Simulation summary

When ZB indium phosphide is calculated with DFT (r2SCAN) (remark: without LO-TO splitting), the highest phonon wavenumber at q = 0 (without LO–TO splitting) is 296 cm^-1. Measurements on it find a highest zone-centre phonon of 308.2 cm⁻¹ (zincblende, 4.2 K, quoted from earlier work).
We ran DFT (PBE) on Cu3Au-type Pt₃Ni and found that its lattice constant a is 3.874 Å, its density ρ is 18.39 g/cm3, its avg. NN distance r_NN is 2.739 Å, its minimum first-shell coordination distance d_min of Pt is 2.739 Å and its longest Pt bond length in the first coordination shell is 2.739 Å.
When NbTaSe₂Te₂ in P6̄m2, No. 187 is calculated with PBE+D3(BJ), the lattice constant a is 3.505 Å, the c-axis lattice parameter is 13.08 Å, the density ρ is 8.199 g/cm3 and the avg. NN distance r_NN is 2.692 Å.
We ran rev-vdW-DF2 on olivine lithium cobalt phosphate and found that its lattice constant a is 9.062 Å, its unit-cell edge length b is 6.265 Å, its c-axis lattice parameter is 4.857 Å, its density ρ is 3.874 g/cm3, its avg. NN distance r_NN is 1.680 Å and its minimum distance from Co to any other atom is 1.981 Å. Measurements on it find a = 10.195, b = 5.918, c = 4.697 Å (olivine, powder XRD, on the paper's own axes).
When MnFe6Co in P4/mmm (P4/mmm order with 100% unlike pairs) is calculated with PET-OMat-S (machine-learned potential), the atomic volume is 11.3 Å3/atom.
We ran r²SCAN+D3(BJ) on NbWSSe3 in P3m1 (-1% biaxial strain in the (0001) plane) and found that its calculated band gap is 0.00 eV.
When TaFeSn₂O₆ in P4/mmm, No. 123 is calculated with PET-OMat-S (machine-learned potential), the lowest ω_opt(Γ) (< 0 if imaginary) is -164.8 cm^-1.
When AlIn₂N₃ in P3̄m1, No. 164 (+2.4% uniaxial strain along [11-20], other dimensions held) is calculated with DFT (PBE) (remark: doubtful), the directionally averaged hole effective mass (harmonic mean) is 0.636 m0.